Simulation summary

At the PBE0-D3(BJ)//ωB97X-D3(BJ) level, the gas-phase dissociative electron attachment e⁻ + NiCpF → NiF + Cp⁻ (remark: not checked against measurements) shows a thermochemical threshold E$_{th}$(0 K) of 1.98 eV.

According to HSE, a nickel substitutional on hafnium in baddeleyite-type hafnium(IV) oxide (charge -1, spin 1/2, about C1 symmetry, nucleus: Ni with 6 O at 1.86 to 2.22 Å, part of the defect and with the most spin) (remark: not checked against measurements; the ground state is unsure) has a ⁶¹Ni quadrupole coupling constant of -38.1 MHz and an electric field gradient asymmetry parameter of 0.14.

At the LDA level, polar orthorhombic (Pca21) HfO2 with Ta on 12.5% of the cation sites and compensating vacancies on 3.12% of the cation sites (stress-free, one quasi-random Hf27Ta4O64 cell, single domain, axis 1 the long one and 3 along the polarization as counted from fluorite) (remark: not checked against measurements) shows an elastic stiffness coefficient c44 (Voigt notation) of 88 GPa, an elastic stiffness coefficient c55 (Voigt notation) of 98 GPa and an elastic stiffness coefficient c66 (Voigt notation) of 138 GPa.

According to CCSD(T)//ωB97X-D3(BJ), the gas-phase dissociative ionization e⁻ + Se(NEtMe)(OH) → Se(NEtMe) + OH⁺ + 2 e⁻ (remark: not checked against measurements) has a thermochemical threshold E$_{th}$(0 K) of 15.56 eV.

According to LAK on r2SCAN geometries, an O atom (bonded to 4 In at 2.17 to 2.49 Å) in amorphous In2O3 (defect-free, quenched sample 2) (remark: such values missed their lab check; a learned potential made the glass) has a C_Q (e²qQ/h) of ¹⁷O of 1.37 MHz.

According to ωB97M-V//ωB97X-D3(BJ), the reactant complex (RC) for the ligand-exchange reaction RhF$_{6}$ + Al(CH$_{3}$)$_{2}$Cl → RhClF$_{5}$ + Al(CH$_{3}$)$_{2}$F in the gas phase (spin multiplicity 4) (remark: not checked against measurements) has an enthalpy at 298 K with respect to the infinitely separated reactants of -372.7 kJ mol⁻¹.

According to r2SCAN+rVV10, 3-hexyne adsorbed on m-ZrO$_{2}$(-111) hydroxylated with 4.5 bridging OH nm⁻² (1.33 nm² periodic slab model) has a change in surface dipole moment per simulation cell upon adsorption (positive when its positive end faces outward) of 0.18 e Å, a ΔE$_{ZPE}$ of adsorption of 0.02 eV and an entropy change upon adsorption within the harmonic approximation, T = 250 °C, p = 1 bar of -170 J/(mol K).

At the r2SCAN on r2SCAN+rVV10 geometries level, an F atom (bonded to W; one of 4 alike) of intact adsorbed WF6 on p(2×2)-O/Ir(111) (0.25 ML, fcc hollow) (surface coverage 0.98 nm⁻²) (remark: partly dissociated, with a bond stretched by over 18%; a bond of the surface opens) shows a Bader effective charge of fluorine in the ground state of -0.58 e, a Q$_{Bader}$ of F (final state, incl. core-hole charge) of 0.04 e, a Bader electrons gained by the adsorbate upon core-hole creation (overestimates the charge transfer) of 0.58 and a CLS_max − CLS_min for F 1s over like atoms (initial state) of 0.31 eV.

According to LAK on r2SCAN geometries, an O atom (bonded to 2 In and 2 Ga; 3.91 Å from the defect) at interstitial H (charge -1; as H on metal; nearest metals Ga at 1.6 Å, Ga at 2.0 Å, Ga at 2.4 Å, In at 3.1 Å and Ga at 3.2 Å) in indium gallium oxide (amorphous, 1 In per 5 Ga) (remark: such values missed their lab check; a learned potential made the glass; usually not the lowest form at this charge; the sign means little, as η is near 1) has a C_Q (e²qQ/h) of ¹⁷O of 2.78 MHz.

According to harmonic transition-state theory on r2SCAN+rVV10//rev-vdW-DF2, SiHF(ads) → SiH(ads) + F(ads) on Si-terminated Mo$_{5}$Si$_{3}$(110) (remark: the same calculation in rev-vdW-DF2 missed its lab check on barriers) has a lg(k$_{fwd}$/s⁻¹) at 200 °C of 3.2, a lg(k$_{fwd}$/s⁻¹) at 300 °C of 4.7, a lg(k$_{fwd}$/s⁻¹) at 400 °C of 5.9 and a log10 of the reverse rate constant in s⁻¹ at 300 °C, per site at unit coverages of 7.1.

At the LAK on r2SCAN geometries level, a Ga atom (bonded to 4 O; to 5 O without the defect; 2.07 Å from the defect) at an O vacancy holding one H (charge +1; as H on metal; the missing O was bonded to 3 Ga and 1 Zn; nearest metals Ga at 2.1 Å, Zn at 2.2 Å, Ga at 2.4 Å, Ga at 2.5 Å and Ga at 3.1 Å) in amorphous InGaZnO4 of low density (5.53 g/cm³) (remark: such values missed their lab check; a learned potential made the glass; the structure isn't a minimum in HSE06) shows a C_Q(⁷¹Ga) of -11.6 MHz.

In experiments on Pt2Si (I4/mmm), the formation enthalpy is -190 kJ/mol (298.15 K, calorimetry). According to r2SCAN+rVV10//rev-vdW-DF2, alpha-diplatinum silicide has a ΔE$_{f}$ of -0.75 eV/atom.

At the RPBE//r2SCAN+rVV10 level, the etch step (*O)SiF3 + HF(g) + H2O(g) → *OH + H2O(g) + SiF4(g) (HF breaking the last Si-O back bond, with H2O as the proton's relay; once the site has reacted with 1 HF) on α-quartz SiO2(0001) with 9.7 F per nm² (1.44 nm² cell) (remark: not checked against measurements) shows a combined adsorption energy E$_{ads}$ of both molecules in the pre-reaction complex (negative if favourable) of -0.27 eV, an E$_{rxn}$ (non-interacting products minus non-interacting reactants) of -0.72 eV, a reaction energy from separated reactants to adsorbed products of -0.77 eV and a ΔE$_{des}$ for removal of both gas-phase products of 0.05 eV.

According to harmonic transition-state theory on optB88-vdW//rev-vdW-DF2, dissociation of adsorbed NCCN into 2 adsorbed CN on Rh(111) (remark: the same calculation in rev-vdW-DF2 missed its lab check on barriers) has a lg(k$_{fwd}$/s⁻¹) at 200 °C of 5.2, a lg(k$_{fwd}$/s⁻¹) at 300 °C of 6.5, a lg(k$_{fwd}$/s⁻¹) at 400 °C of 7.5 and a log10 of the reverse rate constant in s⁻¹ at 300 °C, per site at unit coverages of 0.8.

According to TASK on r2SCAN geometries, Si$_{3}$Ge (P-4m2) at a substitutional Sn doping level of 1.5×10²¹/cm³ (4.17% of Si positions) (ordered alloy, periodic array of neutral dopants, site beside 2 Si and 2 Ge, at the undoped r2SCAN lattice, site symmetry mm2, no spin-orbit coupling) (remark: not checked against measurements; another form is close in energy, and other methods may prefer it) has a ratio of free-carrier concentration in the host bands to dopant concentration of 0.00.

According to r2SCAN+rVV10, Pd (single atom) / free-standing pristine 1L 1T-ZrS$_{2}$ (transition state for permeation through the layer) has an atom-to-midplane distance of the sheet of 0.00 angstrom, an atoms-in-molecules (AIM) charge on Pd of -0.20 e, a Hirshfeld magnetic moment of Pd of 0.00 Bohr magnetons, a total spin moment of the cell of 0 Bohr magnetons, a shortest palladium–sulfur distance of 2.37 angstrom and a shortest palladium–zirconium distance of 2.50 angstrom.